Task: estimate the r2SCAN result for Au2O4Sr3 (#58).
Answer: cell volume per atom 18.1 A^3/atom

Task: estimate the spin-polarised G0W0@HSE06 (with r2SCAN+U's spin-orbit coupling added) result for Cd3Ni2SnO7 (R-3m) (start: HSE06).
Answer: HSE06+G0W0 band gap with spin-orbit coupling 2.20 eV, conduction band edge spin splitting (HSE06+G0W0 with SOC) 0.00 eV and energy of the lowest unoccupied d state above the CBM (G0W0 on HSE06, with SOC) 2.46 eV

Q: What does r2SCAN+rVV10 give for BFeSe3 (#2)?
A: The maximum local magnetic moment is 3.09 μ_B, the magnetic polarization J is 0.00 T and the energy advantage of parallel spin alignment over the best alternative arrangement is -262 meV per magnetic atom.

Q: What does r2SCAN give for AlFe7 (#229)?
A: The cell volume per atom is 11.9 A^3/atom.

Task: estimate the PBEsol result for OZr3 (#180).
Answer: formation energy from the elements -1.46 eV atom⁻¹

Q: What does r2SCAN+rVV10 give for MgSe (F-43m)?
A: The compression modulus is 35 GPa.
When MgSe (Fm-3m) is measured, the bulk modulus is 62.8 GPa (powder, energy-dispersive X-ray diffraction under pressure).

Task: estimate the r2SCAN+rVV10 result for O5SbW (#14).
Answer: cell volume per atom 12.4 A^3/atom

Task: estimate the r2SCAN result for AgAuGeSr (#44).
Answer: formation energy from the elements -0.54 eV atom⁻¹

Task: estimate the r2SCAN result for MoN5Sc3 (#166).
Answer: mass density 4.63 g/cm3, ΔE vs. competing phases 96 meV per atom and cohesive energy per atom 6.14 eV atom⁻¹

Q: What does r2SCAN+rVV10 give for the (010) surface of FrNdCdPo2Te (Cmcm)?
A: The surface energy σ is 0.36 J/m2.

Q: What does r2SCAN give for SrCrSnAs2 (C2/m)?
A: The maximum local magnetic moment is 3.11 μ_B, the magnetic polarization J is 0.00 T, the unsigned degree of spin polarisation at EF is 0.00 % and the energy advantage of parallel spin alignment over the best alternative arrangement is -164 meV per magnetic atom.

Task: estimate the r2SCAN result for MgAl2ZrN4 (R-3m).
Answer: formation energy from the elements -1.44 eV atom⁻¹

Task: estimate the r2SCAN result for delafossite copper gallium oxide (#166).
Answer: cell volume per atom 10.9 A^3/atom
Measurements on CuGaO2 (R-3m) find a volume of 11.32 Å³/atom (diffraction).

Q: What does r2SCAN+U give for Nb2O5Ti (#2)?
A: The formation energy from the elements is -2.91 eV atom⁻¹.

Task: estimate the r2SCAN result for BaO5Sb2Zn (#99).
Answer: mass density 6.04 g/cm3, ΔE vs. competing phases 149 meV per atom and cohesive energy per atom 4.29 eV atom⁻¹

Q: What does r2SCAN give for Ca3MoO5 (#14)?
A: The formation energy from the elements is -2.81 eV atom⁻¹.

Task: estimate the r2SCAN+rVV10 result for GaOPZn (#4).
Answer: formation energy from the elements -1.05 eV atom⁻¹

Task: estimate the r2SCAN result for O5RhSr3 (#62).
Answer: cell volume per atom 15.2 A^3/atom

Task: estimate the r2SCAN+DMFT at 600 K with a fixed double counting, paramagnetic result for Al2FeRh (#123) (double counting: fixed, bands: r2scan, kelvin: 600).
Answer: Eg (DMFT, paramagnetic) 0.0 eV

Q: What does r2SCAN+rVV10 give for Ge2S6Te (#3)?
A: The formation energy from the elements is -0.21 eV atom⁻¹.

Task: estimate the r2SCAN result for the (010) surface plane of cervantite (antimony(III,V) oxide) (remark: perhaps lowered by a distortion).
Answer: surface energy σ 1.03 J/m2

Q: What does diffusion Monte Carlo on cohesion (with LDA's fixed nodes, against r2SCAN) give for C2CaO6Sr (#148)?
A: The diffusion Monte Carlo correction to the cohesive energy is -0.07 eV atom⁻¹.

Task: estimate the r2SCAN result for CZr3 (#70).
Answer: mass density 6.10 g/cm3, ΔE vs. competing phases 112 meV per atom, cohesive energy per atom 6.62 eV atom⁻¹ and N(EF) 0.52 per eV per atom

Task: estimate the r2SCAN+U result for O6W2Y (#12).
Answer: compression modulus 148 GPa